First-principles data

compound & space group & case & theory & remark & result & experiment \\
\hline
PtCu$_3$ & Pm$\bar{3}$m & +1.2% uniaxial strain along [001] & PET-OMat-S (machine-learned potential) & - & V/N 12.9 Å^3/atom & - \\
ZrMoN$_2$ & P$\bar{6}$m2 & - & SevenNet-l3i5 (machine-learned potential) & - & V/N 11.2 Å^3/atom & - \\
B2 AuZn & - & at 5 GPa & DFT-r2SCAN & - & V/N 15.1 Å^3/atom & AuZn (Pm-3m) at ambient pressure: volume 15.48 Å³/atom (diffraction) \\
half-Heusler TiPtSn & F-43m & - & DFT (LDA) & doubtful: it includes the strain energy of another functional's geometry & enthalpy of formation -0.87 eV per atom & - \\
hexagonal La$_2$O$_2$S & - & - & DFT-r2SCAN & - & electron band mass 0.97 m_e & - \\
BeHgS$_2$ & R3m & +3.6% uniaxial strain along [0001] & PBEsol on HSE06 bands + SOC & - & isotropically averaged electron mobility μ$_e$ at 300 K 310.9 cm2/V·s; μ$_n$ (∥ stress, 300 K) 449.8 cm2/V·s; average electron mobility perpendicular to the stress at 300 K 241.4 cm2/V·s; isotropically averaged hole mobility (T = 300 K) 21.59 cm2/V·s; hole mobility along the stress direction at 300 K 15.27 cm2/V·s; 300 K mobility of holes averaged over directions perpendicular to the stress 24.76 cm2/V·s & - \\
wurtzite ZnS & P6$_3$mc & at 5 GPa & Stillinger-Weber (force field) & - & V/N 18.9 Å^3/atom & ZnS (P63mc) at ambient pressure: volume 19.81 Å³/atom (diffraction) \\
TaWMoP$_3$ & P3m1 & - & DFT-r2SCAN & - & bulk modulus B 229 GPa & - \\
c-BAs & - & -1.2% biaxial strain in the (111) plane & PBE+D2 & - & electron band mass 0.30 m_e & - \\
Zn2STe & P3m1 & - & HSE06@PBE & - & computed VBM–CBM gap 1.07 eV & ZnS0.5Te0.5 (alloy): band gap 2.36 eV \\
CaZn$_2$Sb$_2$ & P$\bar{3}$m1 & -2% biaxial strain in the (0001) plane & DFT-r2SCAN & - & strain-induced change in total energy 8.006 meV/atom; mean in-plane stress σ$_∥$ (positive = tensile) -2.606 GPa & - \\
zinc-blende SiC & - & -2.4% uniaxial strain along [110] & EDIP (force field) & - & strain-induced change in total energy 7.472 meV/atom; tension-positive uniaxial stress -9.683 GPa & - \\
cubic CoSe2 & Pa-3 & - & PET-OMAD-S (machine-learned potential) & without LO-TO splitting & highest optical phonon frequency at Γ 256 cm^-1 & - \\
HfTaCN & P3m1 & - & DFT-r2SCAN & - & electronic density of states near the Fermi level (within about 0.2 eV) 0.178 states/eV per atom; mean Fermi speed 4.924 10⁵ m/s; Drude plasma energy ħω_p averaged over directions 3.561 eV; unscreened plasma energy in the basal plane 2.975 eV; c-axis unscreened plasma energy 4.510 eV; product of resistivity and electron mean free path, averaged over directions 23.00 10⁻¹⁶ Ω m² & - \\
ordered Al$_{0.5}$In$_{0.5}$N & R$\bar{3}$m & - & DFT (LDA) & - & computed VBM–CBM gap 1.56 eV & Al0.5In0.5N (alloy, wurtzite, P63mc): optical gap 2.56 eV (film, sputtered on sapphire, degenerate n-type 10^20-10^21 cm-3, Burstein-Moss shifted) \\
CaPd$_5$ & P6/mmm & - & WC & - & V/N 17.7 Å^3/atom & volume 16.15 Å³/atom (diffraction) \\
Ti$_3$SiCN$_3$ & P4mm & - & DFT-PBEsol & - & minimum optical phonon frequency ω$_{min}$ at the Γ point (imaginary modes negative) -279.6 cm^-1 & - \\
KTaO$_3$ & Pm$\bar{3}$m & +1.5% biaxial strain in the (001) plane & DFT-PBEsol & - & strain-induced change in total energy 8.181 meV/atom; mean in-plane stress σ$_∥$ (positive = tensile) 6.958 GPa & - \\
fluorite-type NiSi$_2$ & - & -2.25% uniaxial strain along [001], other dimensions held & DFT-PBEsol & - & intrinsic resistivity at 300 K 11.1 μΩ-cm & unstrained NiSi2 (Fm-3m): resistivity 50 μΩ cm (approximate) \\
WNbC$_2$ & P$\bar{6}$m2 & on the lattice of TaNbC2 & PBEsol+SOC & - & electronic density of states near the Fermi level (within about 0.2 eV) 0.542 states/eV per atom; mean Fermi speed 3.458 10⁵ m/s & - \\
GaAl$_2$P$_2$Sb & I$\bar{4}$m2 & on the lattice of GaAl2P2As & rSCAN & - & electron band mass 0.33 m_e & - \\
ScGaAlN3 & I4mm & - & PET-MAD-S 1.6 (machine-learned potential) & - & G$_H$ 161.0 GPa; Hill-averaged Young's modulus 389.7 GPa; elastic stiffness constant C$_{11}$ 471.8 GPa; elastic stiffness constant C$_{12}$ 44.42 GPa; elastic stiffness constant C$_{13}$ 153.6 GPa; elastic stiffness constant C$_{33}$ 372.1 GPa & - \\
BaAuAs & P6$_3$/mmc & - & DFT-PBEsol & - & theoretical density 8.543 g cm⁻³; avg. NN distance r$_{NN}$ 2.888 angstrom; lattice constant a 4.522 angstrom; c-axis length 8.984 angstrom; avg. NN distance at the As site (3 neighbors) 2.611 angstrom & a = 4.535, c = 9.027 Å (diffraction) \\
MgAl2O4 spinel & Fd-3m & at 1.5 GPa & DFT-PBEsol & - & V/N 9.4 Å^3/atom & MgAl2O4 (Fd-3m) at ambient pressure: volume 9.87 Å³/atom (diffraction) \\
TaZrGe2 & P4/mmm, No. 123 & - & PW91 & - & electronic density of states near the Fermi level (within about 0.2 eV) 0.537 states/eV per atom; mean Fermi speed 4.448 10⁵ m/s & - \\
L12 ScPt3 & Pm-3m & - & optB88-vdW & - & electronic density of states near the Fermi level (within about 0.2 eV) 0.729 states/eV per atom; mean Fermi speed 3.786 10⁵ m/s & - \\
ordered Hf$_{0.5}$Zr$_{0.5}$C & P4/nmm & 2 + 2 superlattice & DFT-PBEsol & - & V/N 12.5 Å^3/atom & - \\
CsBrF$_6$ & R$\bar{3}$ & - & revPBE & doubtful & hole effective mass (harmonic mean over directions) 4.045 m_e & - \\
VWCS & R3m & - & DFT-r2SCAN & - & V/N 12.3 Å^3/atom & - \\
hexagonal Li$_3$P & P6$_3$/mmc & +1% biaxial strain in the (11-20) plane & DFT-PBE & - & computed VBM–CBM gap 0.66 eV & - \\
SrCaW$_2$O$_8$ & I$\bar{4}$ & - & HSE06@PBE & - & computed VBM–CBM gap 6.01 eV & - \\
BaScGeH & P$\bar{6}$m2 & - & DFT-r2SCAN & - & minimum optical phonon frequency ω$_{min}$ at the Γ point (imaginary modes negative) -203.4 cm^-1 & - \\